Computed values

zinc blende gallium(III) antimonide by DFT-HSE06 → theoretical bandgap energy 0.75 eV; vs observed: band gap = 0.8 eV (80 K, optical absorption edge)
Ba2AsCl (space group No. 141), (100)-oriented surface by DFT-r2SCAN → ionization potential 2.98 eV
CaNb2O4 (space group No. 57), temperature: 300 by Boltzmann equation in the hybrid HSE06 → mean phonon thermal conductivity at 300 K from Boltzmann transport with the HSE06 hybrid functional 26.43 W m-1 K-1, lowest directional lattice thermal conductivity at 300 K from the Boltzmann transport equation with HSE06 11.34 W m-1 K-1, κ_L,max/κ_L,min at 300 K (HSE06, BTE) 3.17, HSE06-BTE average phonon linewidth normalized by frequency at 300 K 0.54 %, off-diagonal share of the lattice thermal conductivity at 300 K in an HSE06 BTE calculation 1.42 %
LaAuO3 (space group No. 57) by an optimally tuned hybrid with spin-orbit coupling → theoretical bandgap energy 3.76 eV